Computed values

Experimentally, Au2Lu (I4/mmm) has a = 3.623, c = 8.875 Å (MoSi2 type). When Au₂Lu in I4/mmm is calculated with r2SCAN, the lattice constant a is 3.653 Å and the lattice constant c is 8.936 Å.
We ran r2SCAN0 on Eu2O2(SO4) in C2/c and found that its lattice constant a is 13.752 Å, its lattice constant b is 4.162 Å, its lattice constant c is 8.066 Å and its cell angle β is 107.41 degrees.
We ran HSEsol on ErCl₃ in C2/m and found that its lattice constant a is 6.792 Å, its lattice constant b is 11.742 Å, its lattice constant c is 6.795 Å and its cell angle β is 108.60 degrees.
When La3Ni in Pnma is calculated with revPBE, the lattice constant a is 7.249 Å, the lattice constant b is 10.360 Å and the lattice constant c is 6.682 Å.
As measured, WCa3O6 (P21/c) has a = 5.54, b = 5.79 Å (powder XRD, on the paper's own axes). When WCa₃O₆ in P2₁/c is calculated with PBE, the lattice constant a is 5.572 Å, the lattice constant b is 5.853 Å, the lattice constant c is 9.794 Å and the cell angle β is 124.48 degrees.
When InI (Cmcm) is measured, a = 4.75, b = 12.76, c = 4.91 Å (diffraction, on the paper's own axes). We ran PBE+D3 on InI in Cmcm and found that its lattice constant a is 4.774 Å, its lattice constant b is 12.630 Å and its lattice constant c is 4.756 Å.
As measured, W2Na2O7 (Cmce) has a = 7.216, b = 11.899, c = 14.716 Å (diffraction, on the paper's own axes). We ran HSE06 on W₂Na₂O₇ in Cmce and found that its lattice constant a is 7.212 Å, its lattice constant b is 11.989 Å and its lattice constant c is 14.902 Å.
When Ti₆Na₂O₁₃ in C2/m is calculated with LAK, the lattice constant a is 15.179 Å, the lattice constant b is 3.733 Å, the lattice constant c is 9.274 Å and the cell angle β is 98.74 degrees.
Experiment gives YSi (Cmcm) a = 4.25, c = 3.83 Å (on the paper's own axes). When CrB-type YSi is calculated with r2SCAN0, the lattice constant a is 4.279 Å, the lattice constant b is 10.552 Å and the lattice constant c is 3.817 Å.
In experiments on PtSe2 (P-3m1), a = 3.75, c = 5.06 Å (hexagonal). We ran revTPSS on PtSe₂ in P3̄m1 and found that its lattice constant a is 3.733 Å and its lattice constant c is 5.313 Å.
Measurements on Sn2Rh (I4/mcm) find a = 6.41, c = 5.656 Å (diffraction). When Sn₂Rh in I4/mcm is calculated with revPBE, the lattice constant a is 6.530 Å and the lattice constant c is 5.791 Å.
As measured, AuCsBr3 (I4/mmm) has a = 7.787 Å (tetragonal distorted perovskite, single crystal, 298 K, single-crystal X-ray diffraction). We ran HSEsol on tetragonal AuCsBr₃ perovskite in I4/mmm and found that its lattice constant a is 7.726 Å and its lattice constant c is 11.402 Å.
In the lab, GaTlSe2 (C2/c) shows a = 10.772, b = 10.771, c = 15.636 Å (monoclinic layered, literature crystal structure, on the paper's own axes). We ran vdW-DF3-opt2 on monoclinic GaTlSe₂ (remark: it relaxed far from the starting structure) and found that its lattice constant a is 10.805 Å, its lattice constant b is 10.816 Å, its lattice constant c is 15.705 Å and its cell angle β is 102.23 degrees.
As measured, FeSiO3 (Pbca) has a = 5.239, b = 18.417, c = 9.073 Å (diffraction, on the paper's own axes). When orthoferrosilite (FeSiO₃) is calculated with HSE06+D3 (remark: D3 may have made this false), the lattice constant a is 5.217 Å, the lattice constant b is 18.367 Å and the lattice constant c is 9.009 Å.
Measurements on TiMgO3 (R-3) find a = 5.053, c = 13.89 Å (ilmenite, powder). When geikielite (TiMgO₃) in R3̄ is calculated with HSEsol, the lattice constant a is 5.012 Å and the lattice constant c is 13.755 Å.
Experiment gives ZnGa2Se4 (I-4) a = 5.496, c = 10.99 Å (defect chalcopyrite, 298 K, structure uncertain). We ran revTPSS on defect chalcopyrite ZnGa2Se4 in I-4 and found that its lattice constant a is 5.559 Å and its lattice constant c is 10.930 Å.
When Os2KO6 (Fd-3m) is measured, a = 10.101 Å (cubic beta-pyrochlore, X-ray diffraction). When pyrochlore Os₂KO₆ is calculated with MS2, the lattice constant a is 10.092 Å.
In the lab, ScF3 (Pm-3m) shows a = 4.011 Å (cubic ReO3-type, synchrotron X-ray powder diffraction). When cubic ScF₃ is calculated with BLYP, the lattice constant a is 4.088 Å.
In the lab, Tl2TeBr6 (P4/mnc) shows a = 7.468, c = 10.682 Å (diffraction). We ran PBEsol on Tl₂TeBr₆ in P4/mnc and found that its lattice constant a is 7.232 Å and its lattice constant c is 11.004 Å.
When Zn₂MoO₇Te in P2₁ is calculated with PBE+U, the lattice constant a is 5.212 Å, the lattice constant b is 8.762 Å, the lattice constant c is 7.402 Å and the cell angle β is 100.90 degrees.
Experimentally, CuNd2BaO5 (P4/mbm) has a = 6.703, c = 5.819 Å (diffraction). When CuNd₂BaO₅ in P4/mbm is calculated with PBE, the lattice constant a is 6.764 Å and the lattice constant c is 5.874 Å.
When CsSbSe₂ in P2₁/c is calculated with HSE06+D3, the lattice constant a is 7.374 Å, the lattice constant b is 10.110 Å, the lattice constant c is 7.354 Å and the cell angle β is 102.77 degrees.
As measured, MnAs (P63/mmc) has a = 3.722, c = 5.702 Å (B8_1, phase stable up to 27 C). When hexagonal MnAs is calculated with PBE+U, the lattice constant a is 3.871 Å and the lattice constant c is 6.071 Å.
Measurements on GaYBa2Te5 (Cmc21) find a = 4.441, b = 20.035, c = 14.053 Å (153 K, diffraction, on the paper's own axes). We ran vdW-DF-cx on GaYBa₂Te₅ in Cmc2₁ and found that its lattice constant a is 4.454 Å, its lattice constant b is 19.962 Å and its lattice constant c is 13.908 Å.